HSE06 gives InSbO4 [Cmcm] a calculated smallest direct gap of 2.749 eV, a G_Hill of 30.84 GPa, a Young's modulus E in the Hill approximation of 80.22 GPa, a polycrystalline Poisson's ratio ν (Hill average) of 0.300, a polycrystalline longitudinal elastic wave velocity v_l of 4.371 km/s and a S-wave velocity of the polycrystalline material of 2.335 km/s.

PBEsol predicts that fergusonite lanthanum niobate (applied [100]–[010] shear of +2.25%) has a calculated smallest direct gap of 3.818 eV. Experimentally, unstrained LaNbO4 (monoclinic fergusonite, C2/c) has a band gap of 4.35 eV (powder, UV-vis diffuse reflectance).